DFT results

At the r2SCAN+rVV10 level, Ta2HgO6 (Pbcn) shows a calculated band gap of 3.45 eV.
According to r2SCANh, T2-Al2MgC2 (P-3m1) has a calculated band gap of 2.64 eV.
At the GW (G0W0@r2SCAN) level, YKTe2 (R-3m) (start: r²SCAN) shows a calculated band gap of 2.64 eV.
According to r²SCAN, Sn4FeZn3P16O48 (P2) has a calculated band gap of 1.31 eV.
According to HSE06, PdAs2F12 (P-1) has a calculated band gap of 4.28 eV.
At the DD-r2SCANH with spin-orbit coupling level, Ta3SI3Br4 (P3m1) shows a calculated band gap of 1.79 eV.
At the DD-r2SCANH with spin-orbit coupling level, Ag3CuGa20S32 (I-42m) shows a calculated band gap of 2.66 eV.
According to HSE06, Sc31AsO64 (Cm) has a calculated band gap of 4.24 eV.
At the HSE06 with spin-orbit coupling level, Cd2GeAs4 (Pnma) shows a calculated band gap of 0.66 eV.
According to r2SCAN+rVV10, Nd4AsTe3 (Cmmm) (remark: 4f levels left out) has a calculated band gap of 0.00 eV.
At the HSE06 level, GaN5O14 (C2) shows a calculated band gap of 3.69 eV.
According to r²SCAN, TiGeSi (C2/c) has a calculated band gap of 0.00 eV.
According to HSE06, Hf2Ba3Se7 (I4/mmm) has a calculated band gap of 0.98 eV.
Experiment gives Nb2Sn2O7 (pyrochlore, cubic, Fd-3m) a band gap of 2.22 eV (powder, UV-vis diffuse reflectance). At the HSE06 level, Nb2Sn2O7 (C2/m) shows a calculated band gap of 2.85 eV.
At the HSE06 level, BiAl(BO3)2 (C2) shows a calculated band gap of 5.63 eV.
According to r2SCAN+rVV10, BaBr4 (P-1) has a calculated band gap of 2.12 eV.
At the r2SCAN+rVV10 level, CdCu2GeTe2S2 (C2) shows a calculated band gap of 0.41 eV.
When CdDyCsSe3 (Cmcm) is measured, the band gap is 2.51 eV (single crystal, (001) face). At the HSE06 level, CdDyCsSe3 (Cmcm) (remark: 4f levels left out) shows a calculated band gap of 3.12 eV.
According to HSE06, shandite-type SnInCo3S2 has a calculated band gap of 0.72 eV.
According to HSE06, MgPo (F-43m) has a calculated band gap of 1.89 eV.
According to r2SCAN+rVV10, Cd2Ba5Sb4O2 (C2/m) has a calculated band gap of 0.15 eV.
At the DD-RSH-CAM with spin-orbit coupling level, La2MgTiO6 (P21/c) shows a calculated band gap of 6.21 eV.
At the HSE06 level, MgAl2GeN4 (Pmn21) shows a calculated band gap of 4.87 eV.
Experimentally, Ga2HgS4 (I-4) has a band gap of 2.84 eV (300 K, same data interpreted as direct gap, unpolarized, optical measurements). At the DD-r2SCANH with spin-orbit coupling level, defect chalcopyrite Ga2HgS4 shows a calculated band gap of 3.01 eV.